Simulation summary

r2SCAN+rVV10 gives BaCuScTe3 [Cmcm] a lattice thermal conductivity along the a axis at 300 K from the Boltzmann transport equation with r2SCAN of 2.91 W/(m K), a BTE-calculated b-direction phonon thermal conductivity κph at 300 K in r2SCAN of 1.21 W/(m K), a lattice thermal conductivity along [001] at 300 K obtained by solving the BTE with r2SCAN force constants of 1.68 W/(m K), a r2SCAN BTE mean free path Λ50 at 50% thermal conductivity accumulation at 300 K of 17.5 nm, an isotropic average of the lattice thermal conductivity tensor at 300 K without isotopic disorder (phonon Boltzmann equation, r2SCAN meta-GGA) of 1.95 W/(m K) and a four-phonon scattering rate of heat-carrying phonons normalized to their total rate at 300 K (Boltzmann equation, r2SCAN functional) of 11.1 %.
r2SCAN+rVV10 predicts that SrGeSe2 [Pmc21] has a lattice thermal conductivity along the a axis at 300 K from the Boltzmann transport equation with r2SCAN of 3.02 W/(m K), a BTE-calculated b-direction phonon thermal conductivity κph at 300 K in r2SCAN of 2.28 W/(m K), a lattice thermal conductivity along [001] at 300 K obtained by solving the BTE with r2SCAN force constants of 1.57 W/(m K), a r2SCAN BTE mean free path Λ50 at 50% thermal conductivity accumulation at 300 K of 12.2 nm, an isotropic average of the lattice thermal conductivity tensor at 300 K without isotopic disorder (phonon Boltzmann equation, r2SCAN meta-GGA) of 2.33 W/(m K) and a four-phonon scattering rate of heat-carrying phonons normalized to their total rate at 300 K (Boltzmann equation, r2SCAN functional) of 7.1 %.
r2SCAN+rVV10 gives CrAsS3 [P-1] (remark: without scattering by spins) a lattice thermal conductivity along the a axis at 300 K from the Boltzmann transport equation with r2SCAN of 7.11 W/(m K), a BTE-calculated b-direction phonon thermal conductivity κph at 300 K in r2SCAN of 7.64 W/(m K), a lattice thermal conductivity along [001] at 300 K obtained by solving the BTE with r2SCAN force constants of 2.85 W/(m K), an isotropic average of the lattice thermal conductivity tensor at 300 K without isotopic disorder (phonon Boltzmann equation, r2SCAN meta-GGA) of 5.40 W/(m K) and a max. principal κL (300 K, BTE, r2SCAN) of 7.73 W/(m K).
DFT (r2SCAN) gives B-type Sc2O3 [C2/m] a lattice thermal conductivity along the a axis at 300 K from the Boltzmann transport equation with r2SCAN of 5.25 W/(m K), a BTE-calculated b-direction phonon thermal conductivity κph at 300 K in r2SCAN of 7.79 W/(m K), a lattice thermal conductivity along [001] at 300 K obtained by solving the BTE with r2SCAN force constants of 5.10 W/(m K), a r2SCAN BTE mean free path Λ50 at 50% thermal conductivity accumulation at 300 K of 15.0 nm, an isotropic average of the lattice thermal conductivity tensor at 300 K without isotopic disorder (phonon Boltzmann equation, r2SCAN meta-GGA) of 6.05 W/(m K) and a four-phonon scattering rate of heat-carrying phonons normalized to their total rate at 300 K (Boltzmann equation, r2SCAN functional) of 10.2 %. Experimentally, Sc2O3 (Ia-3) has a thermal conductivity of 17 W/(m K) (polycrystal, 300 K).